DFT results

Compound & Space group & System & Theory & V/N [A^3/atom] & measured \\
\hline
monoclinic rubidium metavanadate & P2$_{1}$/m, no. 11 & without spin polarization & r2SCAN & 18.7 & RbVO3 (Pbcm): volume 17.18 Å³/atom (diffraction) \\
CsMn4As3 & P63/mmc & - & r²SCAN+rVV10 & 23.4 & - \\
RbBaPdS7 & C2/m & - & r²SCAN+rVV10 & 25.6 & - \\
VFeAs2 & P21/m & - & r2SCAN & 15.2 & - \\
monoclinic Na$_{2}$PtSe$_{2}$ & C2/m, no. 12 & - & r²SCAN+rVV10 & 22.6 & - \\
Cs2NiFeO4 & P-1 & - & r²SCAN+U & 17.7 & - \\
monoclinic CsFeO$_{2}$ & C2/c, no. 15 & - & r²SCAN+rVV10 & 20.0 & - \\
hexagonal Li$_{3}$Lu$_{3}$Sn$_{2}$Ge & P$\bar{6}$2m, no. 189 & without spin polarization & r2SCAN & 21.6 & - \\
Rb3CuCoO5 & P1 & - & r2SCAN & 19.9 & - \\
monoclinic Ba$_{2}$(CO$_{3}$)(TeO$_{3}$) & Pm, no. 6 & - & r2SCAN & 17.0 & - \\
triclinic Cu$_{8}$B$_{24}$S$_{13}$ & P1, no. 1 & - & r²SCANh & 12.5 & - \\
tetragonal Gd$_{2}$PdO$_{4}$ & I4/mmm, no. 139 & - & r2SCAN & 13.3 & - \\
orthorhombic RhNbO$_{4}$ & Cmmm, no. 65 & - & r2SCAN & 11.1 & - \\
tetragonal Rb$_{2}$OsO$_{2}$Br$_{4}$ & I4/mmm, no. 139 & - & r²SCAN+rVV10 & 28.1 & - \\
trigonal Ba$_{3}$SrNb$_{2}$O$_{9}$ & P$\bar{3}$m1, no. 164 & - & r2SCAN & 15.7 & Ba3SrNb2O9 (P63/mmc): volume 16.33 Å³/atom (diffraction) \\
triclinic CaNi(SeO$_{3}$)$_{2}$ & P$\bar{1}$, no. 2 & - & r²SCAN+U & 14.5 & - \\
berlinite aluminium orthophosphate & - & - & HSE06 & 13.4 & volume 12.89 Å³/atom (diffraction) \\
ThTc2 & P63/mmc & - & r2SCAN & 19.3 & - \\